{"compound": "CdSiN2", "space_group": "I-42d", "method": "PBEsol", "C33 [GPa]": 229.3, "C44 [GPa]": 130.9, "Poisson's ratio (Voigt–Reuss–Hill average)": 0.292, "polycrystalline longitudinal elastic wave velocity vl [km s⁻¹]": 7.221, "aggregate shear-wave velocity VS [km s⁻¹]": 3.913, "elastic Debye temperature θD [K]": 571.6}
{"compound": "Ti3STe5", "space_group": "P3m1", "method": "LDA", "calculated bandgap [eV]": 0.00}
{"compound": "WSTe", "space_group": "R3m", "system": "(0001) biaxial strain, ε = -1%", "method": "rVV10", "lowest zone-center optical phonon frequency (negative if imaginary) [1/cm]": 19.67}
{"compound": "vanadium palladium nitride V2PdN", "space_group": "P6_3/mmc", "system": "lattice parameters set to Ti2PdN values", "method": "PBEsol", "electron-phonon resistivity at 300 K [uOhm cm]": 20.8}
{"compound": "AlBNP", "space_group": "Pmm2", "system": "(010) biaxial strain, ε = -2%", "method": "LDA", "remark": "doubtful", "strain-induced change in total energy [meV atom⁻¹]": 5.044}
{"compound": "GdSbO4", "space_group": "P2/c", "method": "PBEsol", "density ρ [g/cc]": 7.427, "⟨dNN⟩ [Å]": 2.020, "lattice constant a [Å]": 5.199, "lattice constant b [Å]": 5.541, "c [Å]": 5.372, "lattice parameter β (conventional cell) [deg]": 97.66}
{"compound": "CdCN2", "space_group": "R-3m", "system": "[1-100] axis strained uniaxially by +1.5%", "method": "PBEsol", "lattice constant a [Å]": 3.570, "c [Å]": 14.49, "density ρ [g/cc]": 4.796, "⟨dNN⟩ [Å]": 1.517, "shortest center-to-vertex distance in the N coordination polyhedron [Å]": 1.236, "distance from N to its farthest first-shell neighbor [Å]": 1.236, "experimental value": "unstrained CdCN2 (R-3m): a = 3.532, c = 14.555 Å (diffraction)"}
{"compound": "ordered Mg0.8Cd0.2S", "space_group": "R3m", "method": "PET-MAD-S 1.6 (machine-learned potential)", "lowest zone-center optical phonon frequency (negative if imaginary) [1/cm]": 39.92, "Tr(κL)/3 at 300 K [W m-1 K-1]": 14.12, "lattice thermal conductivity perpendicular to the c axis at 300 K [W m-1 K-1]": 18.76, "lattice thermal conductivity (κxx + κyy + κzz)/3 at 300 K with one isotope per element [W m-1 K-1]": 14.81}